First-principles data

| compound | symmetry | case | lab value | functional | volume [Å^3/atom] |
|---|---|---|---|---|---|
| Sn5C3 | #215 | - | - | r2SCAN+D3(BJ) | 20 |
| Cd2TeS | #115 | - | - | Stillinger-Weber (force field) | 29 |
| Pb2SnCd2Te5 | #160 | - | - | PET-MAD-S 1.6 (machine-learned potential) | 32 |
| Sr2RuSnO6 | #12 | +1% uniaxial strain parallel to [100] | - | DFT (PBEsol) | 13 |
| Mg2N2O7 | #12 | - | - | DFT (PBEsol) | 9 |
| anhydrous zinc sulfate | #216 | - | ZnSO4 (Pnma): volume = 11.48 Å³/atom (diffraction) | DFT (PBE) | 20 |
| RuIrCo | #156 | (0001) in-plane biaxial strain of -1.5% | - | SevenNet-l3i5 (machine-learned potential) | 13 |
| Sn2N | #141 | - | - | DFT (PBEsol) | 18 |
| Al2RuFeO6 | #12 | - | - | DFT (PBE) | 12 |
| GeTa4C4Sn | #156 | - | - | r2SCAN meta-GGA | 16 |
| Pr3AlC | Pm-3m | - | - | SevenNet-l3i5 (machine-learned potential) | 27 |
| TaRuS4 | #14 | under 5 GPa pressure | - | CHGNet 0.3.0 (machine-learned potential) | 16 |
| RuPdNi2Si4 | #6 | - | - | DFT (PBEsol) | 13 |
| La2YScO6 | P3m1 | - | - | MACE-MPA-0 (machine-learned potential) | 14 |
| aluminium niobate | #60 | - | - | r2SCAN+D3(BJ)-ATM | 10 |
| yttrium monoaluminate | #167 | - | YAlO3 (P63/mmc): volume = 12.34 Å³/atom (diffraction) | SevenNet-0+D3(BJ) (machine-learned potential) | 10 |